PET-MAD-S 1.6 (machine-learned potential) predicts that Ti3VC2P2 [P3m1] has a cell volume per atom of 12.1 Å³ per atom.
SevenNet-0 (machine-learned potential) predicts that PtCo2Ir [R-3m, no. 166] has a cell volume per atom of 13.3 Å³ per atom.
SevenNet-l3i5 (machine-learned potential) gives CoSrTeO5 [C2/c, no. 15] a cell volume per atom of 14.3 Å³ per atom.
DFT-PBEsol gives MnSc2Ge2 [P4/mbm, no. 127] (remark: not the ground state) a cell volume per atom of 17.0 Å³ per atom.
DFT-r2SCAN gives Mo2Ge3 [C2/m] a cell volume per atom of 16.9 Å³ per atom.
MACE-MPA-0 (machine-learned potential) predicts that HfNbCSn [P-3m1, no. 164] has a cell volume per atom of 16.8 Å³ per atom.
PET-MAD-S 1.6 (machine-learned potential) predicts that Cs3KLi2Sb2 [Pm] has a cell volume per atom of 41.5 Å³ per atom.
DFT-PBEsol predicts that Ni3CuPd4Mn [Fmm2, no. 42] has a cell volume per atom of 12.7 Å³ per atom.
DFT-PBEsol predicts that SrNiF4 [Cmc21] (remark: not the ground state) has a cell volume per atom of 13.2 Å³ per atom.
vdW-DF3-opt1 gives AgY5 [P4/mmm, no. 123] a cell volume per atom of 28.4 Å³ per atom.
DFT-PBEsol gives Ti4Sc4SiGe3 [I4mm, no. 107] a cell volume per atom of 17.9 Å³ per atom.
DFT-HSE06 gives CdZnAu4Si2Se8 [Pm, no. 6] a cell volume per atom of 26.0 Å³ per atom.
DFT-r2SCAN predicts that PdRb2Br3I [Amm2, no. 38] has a cell volume per atom of 39.5 Å³ per atom.
DFT-PBEsol gives Sc6As2SeS [Pm, no. 6] a cell volume per atom of 20.3 Å³ per atom.
DFT-PBEsol gives CrB-type molybdenum monoboride a cell volume per atom of 10.2 Å³ per atom. When MoB (I41/amd) is measured, the volume is 10.23 Å³/atom (diffraction).
DFT-PBEsol gives Ir6CrMn [P-6m2, no. 187] a cell volume per atom of 13.4 Å³ per atom.
DFT-r2SCAN gives OsRu2P12 [P1, no. 1] a cell volume per atom of 15.6 Å³ per atom.
HSE06+D3 gives Mo2Se3Te [P2/m, no. 10] a cell volume per atom of 21.3 Å³ per atom.
DFT-HSE06 predicts that Mn6W2MoSi3 [C2/m, no. 12] has a cell volume per atom of 11.8 Å³ per atom.
DFT-r2SCAN predicts that NaBeP [P4/nmm] has a cell volume per atom of 15.7 Å³ per atom.
SevenNet-l3i5 (machine-learned potential) gives Sr2Ni2Sn2N [C2/m] a cell volume per atom of 21.6 Å³ per atom.
DFT-r2SCAN gives Nb2Hf2C3 [C2/m, no. 12] a cell volume per atom of 13.4 Å³ per atom.
DFT-PBEsol gives Sn5Si3Ge2 [Cm, no. 8] a cell volume per atom of 27.4 Å³ per atom.
PET-MAD-S 1.6 (machine-learned potential) gives Ba3Ge4 [Immm, no. 71] a cell volume per atom of 30.7 Å³ per atom. Experiment gives Ba3Ge4 (Cmmm) a volume of 31.12 Å³/atom (diffraction).